Within BLYP, PdNi4Cu4In3 (space group P3m1) (external pressure of 9 GPa) is found to have a theoretical E_gap of 0.00 eV.

Within HSE06, Pb3Sn2Se5 (space group I4/mmm) (+1% biaxial strain in (001), no Poisson relaxation) is found to have a theoretical E_gap of 0.23 eV.

Measurements on unstrained YCuO2 (phase not stated) find an optical gap of 3.5 eV. hexagonal delafossite YCuO2 (+2.4% biaxial strain in (10-10), no Poisson relaxation) was studied in HSE06, where its theoretical E_gap equals 3.91 eV.

Within vdW-DF3-opt2, SrAgSb (space group P-6m2) is found to have a theoretical E_gap of 0.00 eV.

Within optB88-vdW, HfZrRuCo (space group F-43m) is found to have a theoretical E_gap of 0.00 eV.

Within PBEsol, PtCoGa (space group C2/m) is found to have a theoretical E_gap of 0.00 eV.

Hf2TiPd4P4 (space group Pm) (-1.5% strain applied along the [001] axis) was studied in HSE06, where its theoretical E_gap equals 0.00 eV.

2H-TaS2 (space group P63/mmc) (biaxial ε_∥ = +1%, (0001) plane) was studied in LDA, where its theoretical E_gap equals 0.00 eV.

In experiments on Sb2S3 (orthorhombic stibnite, Pnma), the band gap is 1.7 eV (single crystal, optical absorption). Within r2SCAN+D4, Sb2S3 (space group P21/m) is found to have a theoretical E_gap of 1.11 eV.

Within HSE06, GeZr2C2Sn (space group I-4m2) is found to have a theoretical E_gap of 0.00 eV.

MgSc2HfO6 (space group P-6m2) was studied in HSE06, where its theoretical E_gap equals 1.74 eV.

Within r²SCAN, Zr2Ta2NbCo (space group C2/m) (+2% strain applied along the [001] axis) is found to have a theoretical E_gap of 0.00 eV.

PbMgSn2Se4 (space group Cmmm) was studied in HSEsol, where its theoretical E_gap equals 0.00 eV.

CuAuSn (space group I4/mmm) (biaxial ε_∥ = +1%, (001) plane) was studied in HSE06, where its theoretical E_gap equals 0.00 eV.

In3AlNAs3 (space group P3m1) (biaxial ε_∥ = +1.2%, (0001) plane) was studied in HSE06, where its theoretical E_gap equals 0.00 eV.

Cd3ZnS3Te (space group P3m1) was studied in r2SCAN0, where its theoretical E_gap equals 1.55 eV.

CaIrO3-type ZnGeO3 was studied in N12-SX (remark: doubtful), where its theoretical E_gap equals 3.77 eV.

Au7Pd2In2 (space group Immm) was studied in SCAN+rVV10, where its theoretical E_gap equals 0.00 eV.

Within M08-HX, GeSc4Se7 (space group P-3m1) (+2.25% strain applied along the [11-20] axis) is found to have a theoretical E_gap of 3.65 eV.

Pd7Pb (space group Fm-3m) (external pressure of 4 GPa) was studied in HSE06, where its theoretical E_gap equals 0.00 eV.

Within PBEsol, KFeSe2 (space group C2/c) is found to have a theoretical E_gap of 0.27 eV.

ordered Ti3Te0.5S0.5 (space group Amm2) (ordered Amm2 structure with 67% unlike-atom pairs) was studied in HSE06, where its theoretical E_gap equals 0.00 eV.

Within HISS, Sc6TeSe4 (space group C2/m) is found to have a theoretical E_gap of 0.00 eV.

Within PBEsol+DMFT, Mg2RuH6 (space group Fm-3m) is found to have a theoretical E_gap of 3.26 eV.